DFT results

DFT-r2SCAN predicts that chalcopyrite silver gallium ditelluride has a K_0 of 46 GPa. When AgGaTe2 (I-42d) is measured, the bulk modulus is 41.2 GPa (by x-ray diffraction under pressure, on a powder).
DFT-r2SCAN predicts that BeB11C3 in Cm, #8 has a K_0 of 246 GPa.
DFT-PBEsol gives Zr2NbC2N in Immm, #71 a K_0 of 273 GPa.
DFT-PBEsol gives La3Mg2N4 in R-3m, #166 a K_0 of 124 GPa.
DFT-r2SCAN predicts that scandium monogermanide in Pnma, #62 has a K_0 of 98 GPa.
r²SCAN+rVV10 predicts that Cs2Rb3SnP3 in P2_1/c, #14 has a K_0 of 19 GPa.
DFT-r2SCAN gives SrRhGa4Si2 in P4/mmm, #123 a K_0 of 86 GPa.
r²SCAN+rVV10 predicts that Hf3C2Te in P6_3/mmc, #194 has a K_0 of 179 GPa.